Simulation summary

1. LiScHf2O6 (Pmm2): MACE-MPA-0 (machine-learned potential) V/N 14.2 Å³ per atom
2. GaAl2B3N6 (Amm2): PBE+D3(BJ) theoretical smallest direct gap 2.123 eV
3. Ba2TiSnO6 (Pmm2), (001) biaxial strain, ε = -1.5%: rigid-ion Morse (force field) (remark: doubtful) strain energy 5.216 meV/atom, average in-plane stress (σxx + σyy)/2 (tensile > 0) -4.263 GPa
4. R8 Si (R-3): Tersoff (force field) V/N 18.2 Å³ per atom; vs measured: Si (Fd-3m): volume 20.02 Å³/atom (diffraction)
5. ordered In0.5Ga1.5O3 (Cm), +2% biaxial strain in (010), no Poisson relaxation: PBEsol theoretical smallest direct gap 1.636 eV; vs measured: In0.5Ga1.5O3 (alloy, monoclinic beta-Ga2O3 type (dominant), C2/m): band gap 4.55 eV (film)
6. ZrPtS4, 2D slab: PBE theoretical smallest direct gap 1.075 eV
7. ordered Cs0.5K0.5Au (P4/mmm): PBE lowest Γ-point phonon frequency excluding acoustic modes (imaginary reported as negative) 29.87 1/cm
8. Pt3PdGeSi3 (Pm), -1.5% biaxial strain in the (100) plane: PBEsol V/N 14.9 Å³ per atom
9. HfMoN (Pm): PET-OMat-S (machine-learned potential) lowest Γ-point phonon frequency excluding acoustic modes (imaginary reported as negative) 76.53 1/cm
10. La3Sc (Imm2), under uniaxial strain of +1.2% in the [010] direction: r2SCAN V/N 34.6 Å³ per atom
11. HfTi2TaSi4 (Pmmm): LAK (remark: doubtful: it includes the strain energy of another functional's geometry) formation energy -0.31 eV per atom
12. RuO4 (C2/c): r²SCAN+rVV10 V/N 14.1 Å³ per atom